DFT results

LaNi2Zn5 (Immm) by r2SCAN meta-GGA => ρph(300 K) along the best-conducting direction (r2SCAN) 15.53 μΩ·cm
AsGeMo (C2/m), spin-orbit: if heavy by anisotropic Eliashberg theory in r2SCAN => r2SCAN superconducting critical temperature from the anisotropic Eliashberg equations with any spin–orbit coupling (SOC) correction applied 0.0 K
Cd2SSe2Zn (Imm2) by r2SCAN meta-GGA => density 5.23 g/cm^3, formation energy with respect to competing phases 38 meV atom⁻¹, cohesion energy 2.73 eV per atom
Hf4N4Sc (I4/m) by r2SCAN, from the optical spectrum => conduction-electron plasma energy 4.25 eV
Nb4Ta4Ti (I4/mmm), (1 0 1) face by r2SCAN meta-GGA => γ_surf 2.46 J m-2
Cu4Se4Ti (P-43m) by HSE06 hybrid DFT => calculated lowest direct bandgap 2.28 eV [measured: smallest direct gap 1.35 eV (cubic, Cu-disordered, powder, UV-Vis spectrophotometry)]
Li2Si2O5 (Ccc2) by a thermal average over PBEsol's bands (fitted to HSE06's) => electron conductivity mass m*c from the HSE06 band structure 0.563 m0
Al4NiZn (I4/mcm) by r2SCAN meta-GGA => B0 106 GPa
CaO8Si3Zn (P-1) by HSE06 hybrid DFT => aa component of the lattice thermal conductivity tensor at 300 K (phonon Boltzmann equation, DFT-HSE06) 3.51 W/m·K, lattice contribution to the thermal conductivity along b at 300 K (Boltzmann transport, HSE06 hybrid functional) 2.78 W/m·K, HSE06 lattice thermal conductivity κ_lat in the c direction at 300 K from the phonon Boltzmann equation 2.98 W/m·K, Λ50 at 300 K (phonon BTE, HSE06) 42.0 nm, isotropic average of κl at 300 K in the absence of isotopic disorder (HSE06 Boltzmann transport calculation) 3.35 W/m·K, proportion of heat-carrying phonon scattering due to 4-phonon interactions at 300 K (Peierls-Boltzmann equation, HSE06 hybrid functional) 19.4 %
Ba2SiTe4 (P2_1/m) by HSE06 hybrid DFT => electron Fermi-surface complexity factor calculated with the HSE06 hybrid functional 1.3, minimum eigenvalue of the electron effective mass tensor at the HSE06 level 0.46 m0, HSE06 electron effective mass along the heaviest direction 3.39 m0, min[E_CB2(k) − E_CB1(k)] for k near the CBM (HSE06) 0.31 eV, assured Fermi surface complexity factor for electrons from HSE06 1.3, assured HSE06 electron DOS effective mass 0.85 m0
HgNi2Tb6 (Immm), (1 1 0) face, no spin by r2SCAN meta-GGA => electron work function 3.32 eV
Ca3SiO5 (tricalcium silicate) (P6_3mc) by r2SCAN meta-GGA => B0 105 GPa
As2STe2 (P2_1/c) by r2SCAN+rVV10 => density 5.14 g/cm^3, formation energy with respect to competing phases 14 meV atom⁻¹, cohesion energy 2.90 eV per atom
NbO8Se2Y (P2_1/c) by HSE06 hybrid DFT => atomic volume 17.4 Å³/atom
Rh2SnV (I4/mmm) by r2SCAN meta-GGA => max. atomic moment 1.80 μ_B, volume magnetization μ0M 0.00 T, magnitude of the spin polarisation of the Fermi-level density of states 0.00 %, FM stabilisation energy against the most favourable competing order -7 meV per magnetic atom
Mn3Pd12Ta (P4/mmm) by r2SCAN meta-GGA (remark: the magnetic order is undecided) => max. atomic moment 4.21 μ_B, volume magnetization μ0M 0.69 T, magnitude of the spin polarisation of the Fermi-level density of states 40 %, FM stabilisation energy against the most favourable competing order 3 meV per magnetic atom
F6Li2MnZn (R3) by r2SCAN meta-GGA (remark: the magnetic order is undecided) => net spin moment 0.00 Bohr magnetons per atom
marcasite FeTe2 (Pnnm), (101) surface, no spin by r2SCAN meta-GGA => ionisation energy 4.68 eV
MoO5Zr (C2/c) by HSE06 hybrid DFT => atomic volume 17.5 Å³/atom
ordered Hf0.875Zr0.125O2 (I-4m2), (1 0 3) face by r2SCAN+rVV10 => γ_surf 1.88 J m-2
As4Ge2Sr3 (P2_1/c) by DD-r2SCANH with spin-orbit coupling => DD-r²SCANH Eg(min. direct) − Eg(fundamental) 0.08 eV
Pd3Se8Ta2 (Pbam), temperature: 300, carriers: holes, doping: 19 by r2SCAN meta-GGA => best-to-worst-axis S²σ ratio at 300 K from AMSET, at the hole concentration that maximises the best-axis S²σ 52.3, dimensionless figure of merit at 300 K, optimized over hole concentration, for an assumed phonon thermal conductivity 0.19, hole deformation potential Ξh 1.6 eV, optical dielectric constant (AMSET input) 11.9, εs (AMSET input) 13.7, effective polar optical phonon energy 15 meV
pyrite-type lead dioxide (Pa-3) by r2SCAN meta-GGA => Λ at κ_cum/κL = 0.5 (r2SCAN phonon BTE, 300 K) 8.2 nm, 4ph scattering rate Γ_4ph normalised by the total rate for heat-carrying modes at 300 K (BTE with r2SCAN force constants) 15.0 %
Sn5Se6 (C2/m) by the Boltzmann equation for a metal (on r2SCAN's electron-phonon coupling, with PBEsol's spin-orbit correction) => conduction-electron mean free path at 300 K calculated with r2SCAN plus any correction for spin-orbit interaction 2.5 nm, phonon-limited electrical resistivity at 300 K (r2SCAN, including any spin-orbit correction) 152.45 μΩ·cm, r2SCAN square-wire resistivity ρ (w = 8 nm, T = 300 K, any SOC correction included) 165.8 μΩ·cm, Drude relaxation time at 300 K 4.52 fs, resistivity along the most resistive direction divided by that along the least resistive (r²SCAN, any spin-orbit correction included) 1.48, phonon-limited resistivity at 300 K along the most conductive direction (r2SCAN, with any spin-orbit correction) 125.32 μΩ·cm